First-principles data

formula, space group, system, functional, remark, cell volume per atom [Å3/atom], experimental value
Li3Al2Sb2, "C2/m, No. 12", -, GGA-PBE, -, 21.8, -
Co3NiSi8, Pmmm, +3% uniaxial strain along [100], GGA-PBE, -, 13.1, -
ordered Al0.25Ga0.75Sb, "P3m1, No. 156", under 6 GPa pressure, GGA-PBE, -, 27.1, -
PbSnO3, Pnma, -, GGA-PBEsol, -, 13.5, PbSnO3 (Fd-3m): volume 15.39 Å³/atom (diffraction)
ordered In0.4Ga0.6N, "R3m, No. 160", -, GFN1-xTB (tight binding), -, 14.5, -
NiAs-type CrTe, P63/mmc, -1% biaxial strain in the (0001) plane, GGA-PBEsol, -, 20.5, unstrained CrTe (P63/mmc): volume 21.31 Å³/atom (diffraction)
WC-type NbN, -, -2.4% (10-10) biaxial strain, r²SCAN, -, 10.5, unstrained NbN (P-6m2): volume 10.44 Å³/atom (diffraction)
cubic double perovskite Sr2NiWO6, -, -, r²SCAN, -, 12.3, Sr2NiWO6 (I4/m): volume 12.22 Å³/atom (diffraction)
NaCuB2Te4, "I422, No. 97", -, GGA-PBEsol, -, 21.3, -
PbCdTe2, "I4/mcm, No. 140", under 4.5 GPa pressure, r²SCAN, -, 28.0, -
CuAu-ordered GaAs0.5Sb0.5, -, -, r²SCAN, -, 25.7, -
rhombohedral AlF3, -, -, GGA-PBEsol, -, 11.1, volume 10.92 Å³/atom (diffraction)
ScIn3O6, Cm, -, TPSS, -, 13.2, -
ordered Ta0.5Nb0.5Co2, "F-43m, No. 216", -, MACE-MPA-0 (machine-learned potential), -, 12.8, -
La2Pt2GaAs, "Imm2, No. 44", -, SevenNet-0 (machine-learned potential), -, 23.1, -
YAlN2, R3m, -, GGA-PBE, -, 14.4, -
ZrSi4Ge5, "I-4m2, No. 119", -, SevenNet-0 (machine-learned potential), -, 23.1, -
CdMnSeTe, "P3m1, No. 156", -, GGA-PBE, -, 30.7, -
rutile-type NiF2, -, +3% (001) biaxial strain, CHGNet 0.3.0 (machine-learned potential), -, 11.9, unstrained NiF2 (P42/mnm): volume 11.12 Å³/atom (diffraction)
Tl3AsSe3, "R3m, No. 160", -, PET-OMat-S (machine-learned potential), -, 31.4, volume 28.50 Å³/atom (diffraction)
SnHgSeTe, "R3m, No. 160", -, DFT-LDA, -, 25.9, -
α-Sn, -, under 1.5 GPa pressure, GFN1-xTB (tight binding), -, 33.6, Sn (Fd-3m) at ambient pressure: volume 34.19 Å³/atom (diffraction)
HfRhSi, "P-62m, No. 189", -, SevenNet-0 (machine-learned potential), -, 15.9, -
KTaO3, "Pnma, No. 62", -, GGA-PBEsol, -, 15.1, "KTaO3 (Pm-3m): volume 12.69 Å³/atom (298 K, diffraction)"
Cu2H2OS, Pm, +0.8% biaxial strain in the (001) plane, MACE-MPA-0 (machine-learned potential), -, 12.0, -
2H-WSe2, "P6_3/mmc, No. 194", -, DFT-LDA, -, 19.5, volume 20.15 Å³/atom (diffraction)
Sr2TiSnO6, "P4/mmm, No. 123", -, GGA-PBE, -, 13.2, -
MnGaSe2Br, P2/m, -, GGA-PBEsol, not the ground state, 23.6, -
Cu2AsCl, "P-6m2, No. 187", under 2 GPa pressure, DFT-LDA, -, 17.6, -
Li3Fe3TeO8, "R-3m, No. 166", +1.6% axial strain in the [0001] direction, CHGNet 0.3.0 (machine-learned potential), -, 11.0, -
ordered Mg0.5Zn0.5FeF5, "C2, No. 5", -, optB88-vdW, not the ground state, 12.6, -
YScN2, "C2/m, No. 12", -, PW91, -, 13.2, -